DFT results

crystal	symmetry	case	measured	method	result
B8Pd15Ru	Cm, #8	dilute Ru impurity	-	r²SCAN	enthalpy of solution of the dopant 0.14 eV; E_sol(dopant) at the solubility limit 0.66 eV; dopant relaxation volume -0.9 Å³; binding energy E_bind between a dopant atom and a vacancy -0.36 eV
Cu2SnZr(10-12) surface	P6_3/mmc, #194	-	-	r²SCAN	surface energy per unit area 1.50 J/m2
O5PaV	Pbcm, #57	element: O, hole: whole	-	r2SCAN, with a whole hole	O K-edge E0 (first inflection, FCH) 529.7 eV; O K-edge first-peak energy with a full core hole 531.2 eV; O K-edge XANES first-peak cross section (full core hole) 0.895 Mb; O K-edge XANES main peak position with a full core hole 531.2 eV
Sc5AsS4	Immm	-	-	r2SCAN+rVV10	theoretical density 3.93 g/cm^3; E_compound − E_competing phases 12 meV per atom; crystal binding energy relative to isolated atoms 5.69 eV/atom; electronic DOS g(EF) 0.47 per eV per atom
Ga2GeS	I-42d, #122	tellurium-on-germanium substitution (TeGe)	-	the study of a defect in HSE06 (with r2SCAN's lattice and size correction)	HSE06 donor ionization energy 0.22 eV; distance of the deepest charge transition level from the closer band edge, calculated with HSE06 0.22 eV
In6Te7(10-2) surface	P2_1/m, #11	-	-	r2SCAN+rVV10	work function 5.05 eV
AuCd2GaSe4	I-42m, #121	-	-	G0W0 from r2SCAN (with r2SCAN's spin-orbit coupling added)	computed lowest direct energy gap at the G0W0 level including spin–orbit interaction 0.72 eV; computed Eg,dir − Eg (G0W0+SOC) 0.00 eV
Bi6La17O36Y	P1, #1	-	-	r2SCANh	formation energy -3.06 eV/atom
BiNd5Pd2(102) surface	I4/mcm, #140	-	-	r²SCAN	surface energy per unit area 0.91 J/m2
BiLa3O(211) surface	Pm-3m, #221	-	-	r2SCAN+rVV10	surface energy per unit area 1.01 J/m2
Cr2MnNa2O6(001) surface	Cmcm, #63	-	-	r2SCAN+U	surface energy per unit area 0.74 J/m2
InLiSeTe	Cc, #9	-	-	r2SCAN+rVV10	V/N 29.1 A^3/atom
Al2O2Y5	Imma, #74	-	-	PBEsol	bulk modulus K 75 GPa
BaCa2O8V2	R-3, #148	-	-	r²SCAN	formation energy -3.12 eV/atom
AgGaTe2	I-42d	-	band gap = 1.32 eV	an optimally tuned hybrid with spin-orbit coupling	computed band gap 1.20 eV
HgSb2	P-3m1, #164	fluorine at an interstitial site (F_i)	-	r2SCAN+rVV10	binding energy of an extra fluorine atom to the host lattice 2.20 eV; volume change on inserting one F atom 27.9 Å³; change in total magnetic moment of the cell on adding one F atom 0.00 Bohr magnetons